DFT results

Calculations on a neutral Cu antisite on the Si site in Ba2CuGeSi2 (space group Fmmm) (supercell of 24 atoms) with PBEsol yield a density of states within about 0.4 eV of the Fermi level of 0.502 states/eV per atom. With PBEsol, we obtain for a neutral Ni vacancy in V3Ni4Si4 (space group Immm) (33-atom cell) a density of states within about 0.4 eV of the Fermi level of 0.857 states/eV per atom. Calculations on Zn substituting for Ga in AuGa2 (space group I4/mmm) (under -1% of biaxial strain in the (001) plane, 1 in 16) with vdW-DF-C09 yield a density of states within about 0.4 eV of the Fermi level of 0.301 states/eV per atom. With PBEsol, we obtain for Nb2Ru2CN (space group Imma) a density of states within about 0.4 eV of the Fermi level of 0.677 states/eV per atom, a shear modulus (Hill average) of 170.6 GPa, a Young's modulus (Hill average) of 431.1 GPa, a highest zone-centre vibration of the computed cell of 711.5 cm⁻¹, a Poisson's ratio (Hill average) of 0.263 and a longitudinal speed of sound in a polycrystal of 7.427 km/s. Calculations on a Lu atom occupying an Y lattice site (17-fold site) in YSi3 (space group I4/mmm) (on 1 of 8 sublattice sites) with PBEsol yield a density of states within about 0.4 eV of the Fermi level of 0.371 states/eV per atom. Calculations on a P atom occupying a N lattice site (site 1 of 6) in Al3B4N6As (space group R3m) (doped with 4.17% phosphorus) with vdW-DF yield a density of states within about 0.4 eV of the Fermi level of 0.045 states/eV per atom. Calculations on a neutral Sr monovacancy in SrMgRh4 (space group F-43m) (supercell of 24 atoms) with r²SCAN yield a density of states within about 0.4 eV of the Fermi level of 1.032 states/eV per atom. Calculations on a neutral Mg antisite on the Ca site in Ca4Mg (space group I4/m) (supercell of 25 atoms) with r²SCAN yield a density of states within about 0.4 eV of the Fermi level of 1.004 states/eV per atom. With rev-vdW-DF2, we obtain for RuNi3InSi7 (space group P1) (two dopants in close proximity) a density of states within about 0.4 eV of the Fermi level of 0.293 states/eV per atom. With r²SCAN, we obtain for Fe3CoNi6 (space group P21/m) a density of states within about 0.4 eV of the Fermi level of 0.648 states/eV per atom, a spin polarisation near the Fermi level of -58.55 % and a largest spin moment on one atom of 3.115 μB. Calculations on a neutral Fe monovacancy in Ba3Fe2O5Te (space group P4/mmm) (supercell of 33 atoms) with PBEsol (remark: not the ground state) yield a density of states within about 0.4 eV of the Fermi level of 0.423 states/eV per atom, a spin polarisation near the Fermi level of -11.91 %, a net spin moment of the cell of 20.22 μB and a largest spin moment on one atom of 3.236 μB. With r2SCAN+SOC, we obtain for a neutral Sc monovacancy in Sc2HfN2 (space group R-3m) (supercell of 35 atoms) a density of states within about 0.4 eV of the Fermi level of 0.496 states/eV per atom. With vdW-DF3-opt1, we obtain for As substituting for Si in Pt3Si (space group C2/m) (1 in 8) a density of states within about 0.4 eV of the Fermi level of 0.343 states/eV per atom. Calculations on a neutral As antisite on the Se site (site 1 of 2) in Sc5AsSe4 (space group Immm) (supercell of 30 atoms) with PBEsol yield a density of states within about 0.4 eV of the Fermi level of 0.509 states/eV per atom. Calculations on CrCoAl5 (space group P4/mmm) with r²SCAN yield a density of states within about 0.4 eV of the Fermi level of 0.373 states/eV per atom, a spin polarisation near the Fermi level of 3.75 % and a largest spin moment on one atom of 2.916 μB. Calculations on SnSTe (space group R3m) with v2-sregTM yield a density of states within about 0.4 eV of the Fermi level of 0.253 states/eV per atom. Calculations on Ti4Nb3 (space group P2_1/m) with AM05 yield a density of states within about 0.4 eV of the Fermi level of 1.556 states/eV per atom. With HSE06, we obtain for Nb3Se4 (space group P6_3/m) a density of states within about 0.4 eV of the Fermi level of 0.305 states/eV per atom. Calculations on La2Rh2Au (space group Cmmm) with HSE06 yield a density of states within about 0.4 eV of the Fermi level of 0.491 states/eV per atom. Calculations on NiAu4Cu3Sn4 (space group Pmmm) with WC yield a density of states within about 0.4 eV of the Fermi level of 0.387 states/eV per atom. Calculations on Fe6Co3Pt2Ni (space group P4mm) with MS-B86bl yield a density of states within about 0.4 eV of the Fermi level of 0.655 states/eV per atom, a spin polarisation near the Fermi level of -54.11 % and a largest spin moment on one atom of 3.112 μB. With r²SCAN, we obtain for a Ge atom occupying a Ga lattice site (site 1 of 2) in MgScGa6 (space group P4/mmm) (on 1 of 24 sublattice sites) a density of states within about 0.4 eV of the Fermi level of 0.370 states/eV per atom. Calculations on a neutral P antisite on the Pt site (site 1 of 4) in Ca2HfPt7P3 (space group I-4m2) (supercell of 26 atoms) with r2SCAN+D3(BJ)-ATM+SOC yield a density of states within about 0.4 eV of the Fermi level of 0.401 states/eV per atom. Calculations on a neutral Pt vacancy (site 2 of 2) in Pt4PdS8 (space group R-3m) (26-atom cell) with r2SCAN-L yield a density of states within about 0.4 eV of the Fermi level of 0.226 states/eV per atom. Calculations on V2W3N5 (space group P-6m2) with MVS yield a density of states within about 0.4 eV of the Fermi level of 0.389 states/eV per atom. With OFR2, we obtain for Zr2V2C3N (space group C2/m) a density of states within about 0.4 eV of the Fermi level of 0.418 states/eV per atom. With r²SCAN, we obtain for Cu3Nb2O8 (space group P-1) (remark: not the ground state) a density of states within about 0.4 eV of the Fermi level of 0.045 states/eV per atom, a spin polarisation near the Fermi level of -26.60 % and a largest spin moment on one atom of 0.681 μB. When Cu3Nb2O8 (P-1) is measured, the ordered moment is 0.69 μB (triclinic, polar helicoidal magnetic phase, powder, for Cu, 1.6 K). With r²SCAN, we obtain for a Cd atom occupying a Sn lattice site in Ag6SnSb (space group P4/mmm) (on 1 of 4 sublattice sites) (remark: doubtful) a density of states within about 0.4 eV of the Fermi level of 0.286 states/eV per atom. Calculations on a neutral Br monovacancy in K2AuBr4 (space group P4/mmm) (supercell of 28 atoms) with HSE06 yield a density of states within about 0.4 eV of the Fermi level of 0.254 states/eV per atom. Calculations on Zr6NiGe2 (space group P-62m) with r2SCAN+rVV10 yield a density of states within about 0.4 eV of the Fermi level of 1.013 states/eV per atom. Calculations on a neutral Sn monovacancy (site 1 of 3) in La2Pt3AgSn4 (space group P-4m2) (supercell of 30 atoms) with r²SCAN yield a density of states within about 0.4 eV of the Fermi level of 0.483 states/eV per atom. Calculations on Fe3AlN4 (space group R3m) with LAK yield a density of states within about 0.4 eV of the Fermi level of 0.352 states/eV per atom and a spin polarisation near the Fermi level of -5.54 %.